DFT results

V4GaGeC2 (P-6m2) was studied in r2SCAN, where its atomic volume equals 11.8 Å³/atom.
Within r2SCAN, the (100) facet of chrysoberyl (BeAl2O4) is found to have a γ_surf of 2.20 J/m².
When SnO2 (P42/mnm) is measured, the band gap is 3.6 eV (n-type). SnO2 (P3121) was studied in G0W0 with spin-orbit coupling, where its calculated energy band gap equals 4.59 eV.
Within r2SCAN, CdBeS2 (I-42d) is found to have a crystallographic density Dx of 4.04 g/cc, a formation energy with respect to competing phases of 35 meV atom⁻¹ and a crystal binding energy relative to isolated atoms of 3.67 eV atom⁻¹.
As measured, CaAlO(BO3) (Ccc2) has a volume of 12.89 Å³/atom (diffraction). CaAlO(BO3) (Ccc2) was studied in r2SCAN, where its atomic volume equals 12.9 Å³/atom.
ErOsGa3 (Pm-3m) was studied in r2SCAN, where its ratio of the second-largest to the largest principal plasma energy equals 1, its total solar absorptance of a smooth, flat surface equals 48 %, its light transmittance τv of a layer of thickness 10 nm under daylight illumination equals 21 %, its −ε1/ε2 at 300 nm equals 0.00, its 300 nm reflectivity equals 44 % and its polarization contrast in reflectance at 300 nm equals 0 points.
Within r2SCAN, KMn4Se8 (R-3m) is found to have an atomic volume of 28.3 Å³/atom.
Within r²SCAN+rVV10, AgIn2AsSe2 (I-4m2) is found to have a compression modulus of 55 GPa.
Within r²SCAN+DMFT at 600 K with a fixed double counting, MnPd2 (Pnma) (double counting: fixed, kelvin: 600, wavelength: 300) is found to have a calculated paramagnetic-state gap in the dynamical mean-field theory calculation of optical properties of 0.0 eV, a reflectivity at 300 nm (DMFT) of 52 %, a DMFT absorption coefficient at 300 nm of 100.7 per μm, a DMFT optical conductivity integrated up to 0.5 eV, normalized to the band-structure value of 57 %, a fraction of incident solar energy absorbed by the flat metal surface in DMFT of 35 % and a daylight transmittance of a 10 nm film of the metal from dynamical mean-field theory of 20 %.
AcFe4Al8 (I4/mmm) was studied in r2SCAN, where its largest atomic magnetic moment equals 2.30 μB, its saturation magnetization equals 0.00 T, its magnitude of the spin polarisation P at the Fermi energy equals 0.00 % and its energy change from FM to the most stable non-FM ordering equals -14 meV per magnetic atom.
Within HSE06, Zn3BeTe4 (P-43m) (temperature: 300) is found to have a phonon thermal conductivity in the direction of highest conductivity at 300 K from HSE06 Boltzmann transport calculations of 15.05 W/(m K), a mean phonon thermal conductivity κph at 300 K for isotopically pure material (Boltzmann transport, HSE06) of 15.84 W/(m K), a fraction of the scattering of heat-carrying phonons arising from four-phonon (4ph) processes in an HSE06 Boltzmann transport calculation at 300 K of 13.9 %, a HSE06 BTE mean free path Λ50 at 50% thermal conductivity accumulation at 300 K of 202.1 nm, a HSE06 lattice thermal conductivity in the a direction at 300 K from the phonon BTE of 15.05 W/(m K) and a HSE06-BTE κl ∥ b at 300 K of 15.05 W/(m K).
Ni2FeSbO6 (R3) was studied in HSE06, on the structure from r²SCAN+U, of the electrons alone, at long wavelengths, where its optical birefringence equals 0.026 and its optical refractive index equals 2.179.
InS (P63/mmc) was studied in derived from AMSET without the carriers' screening of phonons (r²SCAN's bands fitted to HSE06's, with spin-orbit coupling), and from the phonons' Boltzmann equation (r²SCAN+rVV10), where its figure of merit zT at 600 K and optimal hole doping, with κl scaled from its 300 K value equals 0.080.
In the lab, BaBi2O6 (P-31m) shows an optical gap of 2.6 eV (diffuse reflectance). BaBi2O6 (P-31m) was studied in r²SCANh, where its calculated energy band gap equals 2.75 eV.
Within r2SCAN, Zr3CBi (Cmcm) is found to have a crystallographic density Dx of 8.42 g/cc, a formation energy with respect to competing phases of -42 meV atom⁻¹, a crystal binding energy relative to isolated atoms of 6.11 eV atom⁻¹ and a density of states at the Fermi energy of 0.45 per eV per atom.
Within r²SCAN+rVV10, ZrV2Te4 (C2/m) is found to have a mean absorption cross section per unit volume of a small sphere in water at wavelengths from 400 to 700 nm of 11.0 μm² per μm³.
Ca6Mg2O (Fm-3m) was studied in phonons alone in r²SCAN, at 300 K, where its electron mean free path λ at 300 K (r2SCAN, with any SOC correction) equals 6.0 nm and its resistivity due to phonon scattering at 300 K, calculated with the r2SCAN functional and any correction for spin-orbit interaction equals 34.81 μΩ cm.
Sc3MoO6 (Ia-3) was studied in HSE06, where its largest atomic magnetic moment equals 1.71 μB, its saturation magnetization equals 0.00 T and its energy change from FM to the most stable non-FM ordering equals -9 meV per magnetic atom.
Ag2HgSnTe4 (I-42m) was studied in r2SCAN, where its atomic volume equals 34.0 Å³/atom.
Within r2SCAN, the (021) facet of ZrTi2Ni (Cmcm) (NSP calculation) is found to have a work function φ of 3.59 eV.
Within Boltzmann equation in the hybrid HSE06, Sr3SbBO3 (P63/mmc) (temperature: 300) is found to have an orientationally averaged κph at T = 300 K from the BTE with HSE06 force constants of 2.57 W/(m K), a lowest directional lattice thermal conductivity at 300 K from the Boltzmann transport equation with HSE06 of 2.54 W/(m K), a κph anisotropy ratio (max/min, 300 K, HSE06-BTE) of 1.02, a mean relative phonon linewidth at 300 K (BTE, HSE06) of 2.57 % and a HSE06 BTE fraction of phonon thermal conductivity arising from intermode tunneling at 300 K of 5.86 %.
Within Eliashberg theory (on r²SCAN's linear response, with PBEsol's spin-orbit correction), Ta3Mo (Fm-3m) (spin-orbit: if heavy) is found to have a superconducting critical temperature Tc from the isotropic Eliashberg equations of 3.9 K, a superconducting transition temperature from anisotropic Eliashberg theory in r2SCAN, including any correction for spin-orbit coupling of 4.0 K, an electron-phonon interaction constant λ of 0.69, a logarithmic moment ω_log of the Eliashberg spectral function at the r2SCAN level, after any spin-orbit correction of 14.3 meV, a γ (r2SCAN, with SOC correction if any) of 16.54 mJ/(mol K²) and a London penetration depth λL in the clean limit of 31 nm.
Within r²SCAN, without spin-orbit coupling, over all directions, Rb2AlH2F3 (Cmmm) is found to have an average electron effective mass of 1.45 m_0.
BaPH (R3m) was studied in HSE06+D3, where its calculated min. direct gap equals 1.87 eV, its crystallographic density Dx equals 4.01 g/cc and its formation energy with respect to competing phases equals -49 meV atom⁻¹.
Ba2Ti3O8 (P4bm) was studied in r2SCAN (remark: without LO-TO splitting), where its highest optical phonon frequency at Γ equals 911 cm⁻¹.
TeSe5 (C2) was studied in r²SCAN with independent particles and HSE06's gap, where absorption reaches 1 per μm (remark: by direct transitions alone, 0.05 eV above the indirect gap), where its E(α = 1 μm⁻¹) equals 1.06 eV.
Within at 0 K, r²SCAN+rVV10, CdZn2Te3 (Cc) is found to have a maximum clamped Pockels coefficient r^S of 4.90 pm/V, a maximum clamped electro-optic figure of merit n³r of 105.9 pm/V and a largest clamped electro-optic figure of merit n³r/ε with ε along the field of 10.11 pm/V.
Within Boltzmann equation in r²SCAN, Be2PbSiAs4 (I-4) (remark: without scattering by electrons) is found to have a max-to-min anisotropy ratio of the phonon thermal conductivity at 300 K from r²SCAN BTE calculations of 1.22, a lattice thermal conductivity along the least conductive direction at 300 K (BTE, r2SCAN) of 19.61 W/(m K) and a mean phonon thermal conductivity at 300 K calculated with the r2SCAN functional of 22.54 W/(m K).
W3Mn2 (P4/mmm) was studied in r2SCAN, where its net magnetization equals 0.58 μ_B/atom.
Fe5Al6 (I4/mmm) was studied in r²SCAN, for the best-conducting or the mean polarisation (remark: above a zero of ε1 at 0.92 eV that is too damped to count), where its first plasmon energy Ep (best-conducting or mean polarisation) equals 19.62 eV.
ThNiHg (Cmcm) was studied in r2SCAN, where its atomic volume equals 21.7 Å³/atom.
The (100) facet of Mg2Ge2As3P (C2) was studied in r²SCAN+rVV10, where its γ_surf equals 0.94 J/m².